Task: estimate the vdW-DF result for a (010)-oriented film of WMo2 (around 9 Å thick, {110} surface in the parent cubic setting, substitutional Ta on the outermost Mo sites).
Answer: computed band gap 0.00 eV

Experimentally, AlTaO4 (C2/m) has a volume of 11.73 Å³/atom (diffraction).
Q: What does SevenNet-l3i5 (machine-learned potential) give for AlTaO4 (Cmc21)?
A: The volume is 12.2 Å³/atom.

Task: estimate the SevenNet-0 (machine-learned potential) result for PdNi3 (Pmmm).
Answer: energy of formation 0.07 eV/atom

When AlNi (Pm-3m) is measured, the volume is 11.96 Å³/atom (diffraction).
Q: What does SevenNet-0 (machine-learned potential) give for AlNi (R-3m)?
A: The volume is 12.0 Å³/atom.

Q: What does MACE-MPA-0 (machine-learned potential) give for the Ti3CN2 (100) surface (P21/m) (5.2 Å slab)?
A: The surface energy is 3.01 J/m2.

In experiments on Bi (R-3m), the volume is 35.39 Å³/atom (diffraction).
Task: estimate the DFT (PBE) result for rhombohedral Bi.
Answer: volume 36.9 Å³/atom

Q: What does DFT (PBE) give for the InSn (010) surface (C2/m) (8.5 Å slab)?
A: The density of states within about 0.2 eV of the Fermi level is 0.615 states/eV per atom.

Q: What does DFT (r2SCAN) give for neutral Vac_S in TlYS2 (R-3m) (relative to the pure elements, supercell of 28 atoms)?
A: The defect formation energy is 4.21 eV.

Task: estimate the DFT (PBE) result for the Ca2WN2 (010) surface (C2/m) (10.3 Å slab).
Answer: density of states within about 0.2 eV of the Fermi level 0.463 states/eV per atom

Q: What does PBE+D3 give for the Na2BiSbO4 (100) surface (C2) (11.8 Å slab)?
A: The electron affinity is 3.88 eV.

Experimentally, undoped AgAlTe2 (chalcopyrite, I-42d) has a band gap of 2.27 eV (300 K).
Task: estimate the PBE+D3(BJ) result for Hg_Ag in AgAlTe2 (I-42d) (12.5% Hg-doped) (remark: doubtful: the moment doesn't fit the electron count, so bands are partly filled on this k-mesh).
Answer: computed widest gap near the Fermi level 0.711 eV and computed gap between filled and empty levels 0.000 eV

As measured, bulk Ta2O5 (phase not stated) has a band gap of 3.9 eV.
Task: estimate the DFT (PBEsol) result for the Ta2O5 (010) surface (Cmmm) (13.0 Å slab).
Answer: computed band gap 0.92 eV